Simulation summary

When Ba₄SeTe₃ (space group #47) (at 1.5 GPa) is calculated with r2SCAN, the a-axis lattice constant is 4.844 Å, the lattice constant b is 6.877 Å, the lattice constant c is 9.722 Å, the mass density is 5.184 g/cm3, the mean distance to the closest neighbouring atom is 3.396 Å and the smallest first-neighbour distance of barium is 3.344 Å.
When SrAl2Te4 (space group P4/nbm) is calculated with r2SCAN, the a-axis lattice constant is 8.382 Å, the lattice constant c is 6.738 Å, the mass density is 4.574 g/cm3, the mean distance to the closest neighbouring atom is 2.760 Å, the smallest first-neighbour distance of strontium is 3.531 Å and the largest Sr–ligand distance in the first coordination shell is 3.531 Å.
When InAlSb2 (space group R3m) (+1.6% uniaxial strain along [11-20]) is calculated with HSE06, the a-axis lattice constant is 4.494 Å, the lattice constant c is 43.97 Å, the mass density is 4.941 g/cm3, the mean distance to the closest neighbouring atom is 2.723 Å, the smallest first-neighbour distance of antimony is 2.665 Å and the largest Sb–ligand distance in the first coordination shell is 2.835 Å.
We ran r2SCAN on stannite Ag₂CdSnS₄ and found that its a-axis lattice constant is 5.738 Å, its lattice constant c is 11.95 Å, its mass density is 4.857 g/cm3 and its mean distance to the closest neighbouring atom is 2.471 Å. Measurements on Ag2CdSnS4 (orthorhombic, Cmc21) find a density of 4.9521 g/cm³ (X-ray density).
When CaAuAs (space group #187) (+1.5% uniaxial strain along [1-100]) is calculated with r2SCAN, the a-axis lattice constant is 4.401 Å, the lattice constant c is 4.136 Å, the mass density is 7.559 g/cm3, the mean distance to the closest neighbouring atom is 2.762 Å, the smallest first-neighbour distance of gold is 2.522 Å and the largest Au–ligand distance in the first coordination shell is 2.528 Å.
We ran r2SCAN on Ta8MnMo (space group P-1) (at 2.5 GPa) and found that its a-axis lattice constant is 5.396 Å, its lattice constant b is 5.402 Å, its lattice constant c is 6.327 Å, its mass density is 15.75 g/cm3, its mean distance to the closest neighbouring atom is 2.706 Å and its smallest first-neighbour distance of manganese is 2.703 Å.
We ran r2SCAN on CrB-type scandium monosilicide (-1% uniaxial strain along [010]) and found that its a-axis lattice constant is 4.003 Å, its lattice constant b is 9.795 Å, its lattice constant c is 3.663 Å, its mass density is 3.378 g/cm3, its mean distance to the closest neighbouring atom is 2.585 Å and its smallest first-neighbour distance of scandium is 2.747 Å. Experiment gives ScSi (Cmcm) a = 3.988, b = 9.882, c = 3.659 Å (powder, experimental cell quoted from ICSD 42946, on the paper's own axes). Experiment gives unstrained ScSi (CrB type, Cmcm) a density of 3.36 g/cm³.
When CsRbK₄Te₂H₂ (space group #139) is calculated with r2SCAN, the a-axis lattice constant is 7.729 Å, the lattice constant c is 11.21 Å, the mass density is 3.133 g/cm3, the mean distance to the closest neighbouring atom is 2.970 Å, the smallest first-neighbour distance of tellurium is 3.865 Å and the largest Te–ligand distance in the first coordination shell is 3.915 Å.
We ran r2SCAN on Zr₃TiO (space group #221) and found that its a-axis lattice constant is 4.478 Å, its mass density is 6.242 g/cm3 and its mean distance to the closest neighbouring atom is 2.425 Å.
We ran PBEsol on MnFeAs₄ (space group #10) and found that its a-axis lattice constant is 5.291 Å, its lattice constant b is 2.848 Å, its lattice constant c is 5.977 Å, its mass density is 7.568 g/cm3, its mean distance to the closest neighbouring atom is 2.349 Å and its mean nearest-neighbour (NN) distance of iron for a coordination number of 6 is 2.346 Å.
We ran r2SCAN on α-aluminum arsenate and found that its a-axis lattice constant is 5.034 Å, its lattice constant c is 11.27 Å, its mass density is 3.343 g/cm3 and its mean distance to the closest neighbouring atom is 1.687 Å. In experiments on it, a = 5.03, c = 11.23 Å (trigonal) and the density is 3.32 g/cm³ (alarsite).
When Ruddlesden-Popper barium orthostannate (+0.5% uniaxial strain along [001]) is calculated with HSE06, the a-axis lattice constant is 4.149 Å, the lattice constant c is 13.33 Å, the mass density is 6.622 g/cm3, the mean distance to the closest neighbouring atom is 2.236 Å, the smallest first-neighbour distance of oxygen is 2.066 Å and the largest O–ligand distance in the first coordination shell is 2.074 Å. Experiment gives Ba2SnO4 (I4/mmm) a density of 6.4 g/cm³ (nanostructure, experimental, nanocrystalline powder, hydrostatic in toluene). Experiment gives unstrained Ba2SnO4 (I4/mmm) a = 4.143 Å (neutron powder diffraction).
We ran r2SCAN on Zn₃PdAg (space group #15) and found that its a-axis lattice constant is 4.640 Å, its lattice constant b is 14.03 Å, its lattice constant c is 4.751 Å, its mass density is 9.277 g/cm3, its mean distance to the closest neighbouring atom is 2.650 Å and its conventional-cell β is 108.2 deg.
We ran r2SCAN on Ti6O (space group P-31m) (+2% biaxial strain in the (11-20) plane) and found that its a-axis lattice constant is 5.159 Å, its lattice constant c is 4.821 Å, its mass density is 4.619 g/cm3, its mean distance to the closest neighbouring atom is 2.099 Å, its smallest first-neighbour distance of titanium is 2.080 Å and its largest Ti–ligand distance in the first coordination shell is 2.113 Å. Measurements on unstrained Ti6O (P-31m) find a = 5.13, c = 4.74 Å (diffraction).
When Ta₅Ag (space group #10) is calculated with r2SCAN, the a-axis lattice constant is 3.402 Å, the lattice constant b is 4.645 Å, the lattice constant c is 6.982 Å, the mass density is 15.72 g/cm3, the mean distance to the closest neighbouring atom is 2.819 Å and the mean nearest-neighbour (NN) distance of silver for a coordination number of 14 is 3.042 Å.
We ran r2SCAN on Cd₂Hg₃S₃Se₂ (space group #44) (-1.2% biaxial strain in the (001) plane) and found that its a-axis lattice constant is 4.206 Å, its lattice constant b is 4.209 Å, its lattice constant c is 30.46 Å, its mass density is 6.656 g/cm3, its mean distance to the closest neighbouring atom is 2.575 Å and its smallest first-neighbour distance of mercury is 2.567 Å.